DFT results

Q: What does DFT (PBE) give for B2 MgPd?
A: The atomic volume is 16.2 Å³ per atom.
When it is measured, the volume is 15.78 Å³/atom (diffraction).

Task: estimate the DFT (PBE) result for LaNi$_{12}$C$_6$ (R$\bar{3}$m).
Answer: atomic volume 10.0 Å³ per atom

Q: What does DFT (LDA) give for Mg10GeBi (C2) (+1.6% biaxial strain in the (001) plane)?
A: The atomic volume is 22.0 Å³ per atom.

Q: What does WC give for boron subphosphide (B$_6$P) (R$\bar{3}$m) (at a pressure of 1.5 GPa)?
A: The atomic volume is 8.9 Å³ per atom.

Q: What does MACE-MPA-0 (machine-learned potential) give for α-titanium(III) oxide (+0.5% uniaxial strain parallel to [0001])?
A: The atomic volume is 10.6 Å³ per atom.
Experimentally, unstrained Ti2O3 (R-3c) has a volume of 10.44 Å³/atom (diffraction).

Task: estimate the PET-MAD-S 1.6 (machine-learned potential) result for zinc-blende hafnium carbide.
Answer: atomic volume 15.9 Å³ per atom

Q: What does SevenNet-0 (machine-learned potential) give for MnPtPdNi$_5$ (Pmmm)?
A: The atomic volume is 12.3 Å³ per atom.

Q: What does DFT (PBEsol) give for Co$_3$Pt$_2$Mn (P4/mmm)?
A: The atomic volume is 12.1 Å³ per atom.

Task: estimate the DFT (PBE) result for vacancy-ordered double perovskite Cs2SnCl6 (Fm-3m) (-2% biaxial strain in the (110) plane).
Answer: atomic volume 33.8 Å³ per atom
As measured, unstrained Cs2SnCl6 (Fm-3m) has a volume of 30.97 Å³/atom (diffraction).

Task: estimate the DFT (PBEsol) result for B2 MgAg (Pm$\bar{3}$m).
Answer: atomic volume 17.7 Å³ per atom
In experiments on it, the volume is 16.85 Å³/atom (diffraction).

Task: estimate the DFT (PBEsol) result for ordered Hf$_{0.5}$Zr$_{0.25}$Ti$_{0.25}$O$_2$ (Cmmm) (-2.4% isotropic strain within the (010) plane).
Answer: atomic volume 11.5 Å³ per atom

Task: estimate the PET-OMat-S (machine-learned potential) result for GaVCSn (P3m1).
Answer: atomic volume 17.3 Å³ per atom

Task: estimate the PBE+D3(BJ) result for Li$_3$AgAuF$_5$ (Imm2).
Answer: atomic volume 10.6 Å³ per atom

Q: What does DFT (PBE) give for ZnBi2SnO6 (R3)?
A: The atomic volume is 14.3 Å³ per atom.

Task: estimate the PET-MAD-S 1.6 (machine-learned potential) result for ordered Si$_{1.5}$Ge$_{0.5}$C (P3m1) (at a pressure of 6 GPa).
Answer: atomic volume 12.5 Å³ per atom

Task: estimate the SevenNet-l3i5 (machine-learned potential) result for InGa2AlO6 (Cm) (+0.5% biaxial strain in the (100) plane).
Answer: atomic volume 11.6 Å³ per atom

Task: estimate the DFT (LDA) result for TiPtS2Se2 (P2/m).
Answer: atomic volume 19.1 Å³ per atom

Task: estimate the optB88-vdW result for ordered Ta$_{0.5}$Nb$_{0.5}$C (P$\bar{6}$m2).
Answer: atomic volume 11.7 Å³ per atom

Task: estimate the DFT (PBE) result for lutetium tantalate (LuTaO$_4$) (I$\bar{4}$m2).
Answer: atomic volume 14.4 Å³ per atom
In experiments on LuTaO4 (P2/c), the volume is 11.92 Å³/atom (diffraction).

Q: What does DFT (r2SCAN) give for NaGe5 (P-421m)?
A: The atomic volume is 20.6 Å³ per atom.

Task: estimate the DFT (LDA) result for magnesium (Mg) (I4/mmm).
Answer: atomic volume 21.6 Å³ per atom
When Mg (P63/mmc) is measured, the volume is 23.79 Å³/atom (diffraction).

Task: estimate the BLYP result for AgBC (P6$_3$/mmc) (remark: doubtful: it relaxed to a cell whose proportions differ from the given one's by over 8%).
Answer: atomic volume 11.5 Å³ per atom

Task: estimate the DFT (PBEsol) result for LiNiSSe (P3m1).
Answer: atomic volume 15.3 Å³ per atom

Task: estimate the PET-OMat-S (machine-learned potential) result for ordered PbS$_{0.5}$Se$_{0.5}$ (R$\bar{3}$m).
Answer: atomic volume 28.5 Å³ per atom

Task: estimate the r²SCAN+rVV10 result for AlBAs2 (P-3m1).
Answer: atomic volume 15.9 Å³ per atom

Q: What does MACE-MPA-0 (machine-learned potential) give for ordered Ta$_{0.5}$Nb$_{0.5}$P (Imm2) (+1% uniaxial strain parallel to [010])?
A: The atomic volume is 15.6 Å³ per atom.

Task: estimate the PET-OMat-S (machine-learned potential) result for TiWRu3Ni3 (Pmm2) (+3% biaxial strain in the (100) plane).
Answer: atomic volume 13.4 Å³ per atom

Q: What does revPBE+D3(BJ) give for wurtzite cadmium telluride?
A: The atomic volume is 34.4 Å³ per atom.
Experimentally, CdTe (F-43m) has a volume of 34.01 Å³/atom (diffraction).

Q: What does DFT (r2SCAN) give for HgZn$_5$S$_4$Se$_2$ (Cm) (+0.5% isotropic strain within the (001) plane)?
A: The atomic volume is 21.7 Å³ per atom.

Task: estimate the MACE-MPA-0 (machine-learned potential) result for CuAlO2 (P3m1).
Answer: atomic volume 11.7 Å³ per atom
When CuAlO2 (R-3m) is measured, the volume is 10.04 Å³/atom (diffraction).

Task: estimate the DFT (PBEsol) result for ordered Ge$_{1.5}$Si$_{1.5}$N$_4$ (R3) (-2.4% uniaxial strain parallel to [0001]).
Answer: atomic volume 10.3 Å³ per atom

Task: estimate the rigid-ion Morse (force field) result for TiSn$_3$O$_8$ (Immm).
Answer: atomic volume 11.6 Å³ per atom